Calculated properties

| Formula | Space group | System | experiment | Method | Calculated bandgap [eV] |
|---|---|---|---|---|---|
| NiPd₂Co₂Fe₅ | Amm2, #38 | under uniaxial strain of -2% in the [100] direction | - | PBEsol | 0.00 |
| AlGa₅PAs₅ | P3m1, #156 | under uniaxial strain of +1% in the [11̄00] direction | - | HSE06@PBE | 1.13 |
| Co₂RhRu | C2/m, #12 | (100) plane strained biaxially by +2% | - | PBE | 0.00 |
| YNa₂Se₂F | Cmmm, #65 | - | - | RPBE | 1.43 |
| Ti5Nb2N7 | C2/m | - | - | PBE | 0.00 |
| InZn₂AgSe₄ | Pm, #6 | (001) plane strained biaxially by -2.4% | - | LDA | 0.00 |
| PtZrRb₄Br₁₂ | P3̄m1, #164 | - | - | HSE06 | 2.48 |
| ZnGeS₂ | P4mm, #99 | fixed ZnSnS₂ cell | - | optB88-vdW | 0.00 |
| tetragonal WO₃ | P4/nmm, #129 | (001) plane strained biaxially by +0.75% | unstrained WO3 (monoclinic, P21/c): band gap 2.8 eV | LDA | 0.51 |
| TiPbO₃ | Amm2, #38 | - | - | GW (G₀W₀@PBE) | 3.44 |
| InGa₂N₃ | I4/mmm, #139 | - | - | LAK | 1.03 |
| InTl₂Br₃ | Cmmm, #65 | - | - | HSE06@PBE | 1.73 |
| NbWSe₄ | - | 2D sheet | - | PBEsol | 0.00 |
| InGaTe2 | P-6m2 | - | - | PBE+D3(BJ) | 0.21 |
| ScGaCe₂O₆ | P4/mmm, #123 | under 10 GPa pressure | - | LDA | 0.00 |
| Sn₂RbCsCl₆ | P4/mmm, #123 | - | - | HSE06@PBE | 1.50 |
| B20 RuGe | P2₁3, #198 | under 2 GPa pressure | RuGe (B20 cubic, P213) at ambient pressure: band gap 0.15 eV (ceramic, electrical resistivity) | r2SCAN | 0.19 |
| Si3CO8 | C2 | - | - | GLLB-SC | 9.88 |
| ordered Hf₀.₅Zr₀.₅O₂ | Cmmm, #65 | under uniaxial strain of +1.6% in the [001] direction | - | HSE06@PBE | 5.66 |
| cubic TiSrO₃ | Pm3̄m, #221 | input space group Pmmm, No. 47 | band gap 3.25 eV (perovskite, ellipsometry) | GW (G₀W₀@PBE) | 3.38 |
| GaTe | - | sheet | - | HSE06 | 2.22 |
| Pb₇S₄Se₃ | R3̄m, #166 | - | - | AM05 | 0.24 |
| Nb₂O₅ | Pmm2, #25 | (010) plane strained biaxially by -1% | unstrained Nb2O5 (phase not stated): band gap 3.4 eV (approximate) | PBEsol | 1.33 |
| W3NbSSe7 | P3m1 | - | - | PBE+D3(BJ) | 0.00 |
| Zn₃MgS₃Te | P3m1, #156 | - | - | PBEsol | 0.32 |
| tetragonal rutile SnO₂ | - | under uniaxial strain of -1.5% in the [001] direction | SnO2 (P42/mnm): band gap 3.5 eV (n-type electrode) | PBE | 0.74 |
| Na₂O | Pn3̄m, #224 | - | - | r2SCAN | 1.03 |
| ordered Sn₀.₅Si₀.₅O₂ | Pc, #7 | - | - | HSE06@PBE | 4.42 |
| PbGeCO | P3m1, #156 | - | - | r2SCAN+rVV10 | 0.00 |
| NiFe₃ | Pm3̄m, #221 | fixed Fe₃Pt cell | - | r2SCAN | 0.00 |
| SnCO₄ | I4̄, #82 | (001) plane strained biaxially by -1.2% | - | PBE0@PBE | 5.10 |
| Pd5Cu2 | C2/m | +5.4% shear strain between [100] and [010] | - | PBEsol | 0.00 |